Simulation summary

rutile GeO$_2$, biaxial ε$_∥$ = +2%, (001) plane; GW (G0W0@PBE); theoretical lowest direct band-gap energy E$_{dir}$ 2.574 eV [measured: unstrained GeO2 (rutile, P42/mnm): band gap 4.68 eV (10 K, optical absorption)]
tetragonal Mg$_2$ZnO$_3$ (I4/mmm), biaxial ε$_∥$ = +1.6%, (001) plane; PBE0@PBE; theoretical lowest direct band-gap energy E$_{dir}$ 5.620 eV
hexagonal Mg$_2$Pd$_3$O$_8$ (P6$_3$mc), shear strain of +2.25% between the [1$\bar{1}$00] and [0001] directions; PBE0@PBE; theoretical lowest direct band-gap energy E$_{dir}$ 3.216 eV
vacancy-ordered double perovskite K$_2$PtBr$_6$, biaxial ε$_∥$ = +1.5%, (001) plane; DFT-PBEsol; theoretical lowest direct band-gap energy E$_{dir}$ 0.706 eV
rhombohedral PbCaZr$_2$O$_6$ (R3m); HSE06@PBE; theoretical lowest direct band-gap energy E$_{dir}$ 5.829 eV
monoclinic ordered LaTa$_{0.5}$Nb$_{0.5}$O$_4$ (P2); LAK; theoretical lowest direct band-gap energy E$_{dir}$ 4.264 eV
ordered GaSe$_{0.5}$S$_{0.5}$, freestanding sheet; HSE06@PBE; theoretical lowest direct band-gap energy E$_{dir}$ 2.977 eV
orthorhombic LaInO$_3$, +2% biaxial strain in (001), no Poisson relaxation; DFT-r2SCAN; theoretical lowest direct band-gap energy E$_{dir}$ 2.994 eV
hexagonal Al$_2$NP (P$\bar{6}$m2); PBE+D3(BJ); theoretical lowest direct band-gap energy E$_{dir}$ 0.611 eV
orthorhombic BaPbTi$_2$O$_6$ (Amm2), with the lattice vectors of BaPbZr$_2$O$_6$; DFT-PBE; theoretical lowest direct band-gap energy E$_{dir}$ 2.854 eV
GeSi5 (Imm2), +3.6% shear strain between [100] and [001]; HSE06@PBE; theoretical lowest direct band-gap energy E$_{dir}$ 1.654 eV
tetragonal ScYN$_2$ (P4/mmm); DFT-PBE (remark: doubtful: the gap is so narrow that the bands may be crossed or inverted); theoretical lowest direct band-gap energy E$_{dir}$ 0.068 eV
ZrSe$_2$, freestanding sheet; optB88-vdW; theoretical lowest direct band-gap energy E$_{dir}$ 1.141 eV
ZnO, uniaxial [0001] strain of +2%, laterally clamped; DFT-r2SCAN; theoretical lowest direct band-gap energy E$_{dir}$ 1.101 eV [measured: unstrained ZnO (wurtzite, P63mc): band gap 3.37 eV (bulk)]
tetragonal HgBr (I4/mmm), uniaxial [100] strain of +1.6%, laterally clamped; rev-vdW-DF2; theoretical lowest direct band-gap energy E$_{dir}$ 2.318 eV
CuAu-type In$_{0.5}$Ga$_{0.5}$P; DFT-HSE06; theoretical lowest direct band-gap energy E$_{dir}$ 1.869 eV [measured: In0.5Ga0.5P (alloy, F-43m): band gap 1.98 eV]
SnSSe, freestanding sheet, in-plane uniaxial ε = +1.5%, ⊥ shortest lattice translation; rev-vdW-DF2; theoretical lowest direct band-gap energy E$_{dir}$ 0.871 eV
ordered W$_{0.5}$Mo$_{0.5}$Se$_2$, freestanding sheet; WC; theoretical lowest direct band-gap energy E$_{dir}$ 1.456 eV
cubic K$_2$MgZrO$_4$ (F$\bar{4}$3m); HSE06@PBE; theoretical lowest direct band-gap energy E$_{dir}$ 3.423 eV
trigonal Pb$_4$Nb$_2$O$_9$ (P$\bar{3}$m1); SCAN; theoretical lowest direct band-gap energy E$_{dir}$ 2.862 eV
trigonal W$_2$MoO$_9$ (P$\bar{3}$m1), biaxial ε$_∥$ = -1.2%, (11$\bar{2}$0) plane; HSE06@PBE; theoretical lowest direct band-gap energy E$_{dir}$ 2.221 eV
ordered Hf$_{0.5}$Zr$_{0.5}$Se$_3$, freestanding sheet, biaxial strain ε$_∥$ = +3%; DFT-PBE; theoretical lowest direct band-gap energy E$_{dir}$ 0.834 eV
Li2NbBiO6 (R3), -1% biaxial strain in the (0001) plane; PBE0@PBE; theoretical lowest direct band-gap energy E$_{dir}$ 3.746 eV
ε-InSe (P-6m2); DFT-HSE06; theoretical lowest direct band-gap energy E$_{dir}$ 0.920 eV [measured: band gap 1.31 eV (4 K, near-band-edge photoluminescence peak)]